tetragonal BeZnSnGeP₄ in I4̄, shear strain of +2.25% between the [001] and [110] directions by HSE06@PBE -> theoretical electronic band gap 1.7 eV
Sr3CaSe4 in Cmmm, -1.6% biaxial strain in the (001) plane by DFT (PBE) -> strain-induced change in total energy 4.751 meV atom⁻¹, mean biaxial stress (tension positive) -1.476 GPa
rhombohedral LaLuAl₂O₆ in R3, under biaxial strain of +1% in the (0001) plane, other dimensions fixed by DFT (PBE) -> nearest-neighbor distance averaged over all atoms 2.001 angstrom, distance from aluminum to the closest atom in its first coordination shell 1.914 angstrom, longest Al–X distance (X = first-shell neighbor) 1.976 angstrom
tetragonal Ba₂AsNbO₆ in P4/mmm by DFT (PBE) -> crystal density 6.163 g/cm3, nearest-neighbor distance averaged over all atoms 2.197 angstrom, unit-cell edge length a 4.136 angstrom, c-axis length 8.482 angstrom, average distance from the As site to its 6 nearest neighbors 2.139 angstrom
orthorhombic Ag₂CuSn in Pmn2₁, shear strain of +6.75% between the [001] and [100] directions by DFT (PBEsol) -> nearest-neighbor distance averaged over all atoms 2.758 angstrom, distance from tin to the closest atom in its first coordination shell 2.740 angstrom, longest Sn–X distance (X = first-shell neighbor) 2.972 angstrom
hexagonal TaVN₂ in P6̄, -2% (0001) biaxial strain by DFT (PBE) -> unit-cell edge length a 4.988 angstrom, c-axis length 5.741 angstrom, crystal density 10.47 g/cm3, nearest-neighbor distance averaged over all atoms 1.967 angstrom, distance from vanadium to the closest atom in its first coordination shell 1.890 angstrom, longest V–X distance (X = first-shell neighbor) 2.091 angstrom
orthorhombic magnesium fluoride in Imma, C2/m starting geometry by DFT (PBE) -> crystal density 1.852 g/cm3, nearest-neighbor distance averaged over all atoms 1.923 angstrom, unit-cell edge length a 3.905 angstrom, lattice constant b 6.388 angstrom, c-axis length 8.958 angstrom, shortest Mg nearest-neighbor distance 1.882 angstrom; vs expt.: MgF2 (P42/mnm): density 3.148 g/cm³ (theoretical density)
rhombohedral Ta₄OsFe₂Ir in R3̄m, -3.6% strain along [0001], no Poisson relaxation by r2SCAN meta-GGA -> theoretical electronic band gap 0.0 eV
CoPtCu6 in P-6m2 by DFT (PBEsol) -> heat of formation 0.1 eV atom⁻¹
γ-InSe in R3m, +0.8% uniaxial strain along [11-20] by HSE06+D3(BJ)-ATM (remark: doubtful: it includes the strain energy of another functional's geometry) -> strain-induced change in total energy 1.256 meV atom⁻¹
tetragonal Th₂N₂Se in I4/mmm by r2SCAN meta-GGA -> heat of formation -2.2 eV atom⁻¹
rhombohedral Fe₂MnNi₂ in R3̄m by MACE-MPA-0 (machine-learned potential) -> wavenumber of the lowest-lying optical phonon at the Brillouin zone centre (negative if imaginary) 77.52 cm-1
cuprostibite (dicopper antimonide), under uniaxial strain of -1.5% in the [110] direction by PET-OMAD-S (machine-learned potential) -> volume 16 Å3/atom; vs expt.: unstrained Cu2Sb (P4/nmm): volume 16.28 Å³/atom (diffraction)
CsCl-type ZnTi by r2SCAN meta-GGA -> volume 15 Å3/atom
orthorhombic TiGeO₄ in Pmmm, +2% strain along [100], no Poisson relaxation by HSE06 hybrid DFT -> theoretical minimum direct energy gap 2.792 eV
rhombohedral GaAlNP in R3m by DFT (PBEsol) (remark: without LO-TO splitting) -> maximum zone-center phonon frequency (no LO-TO splitting) 540 cm-1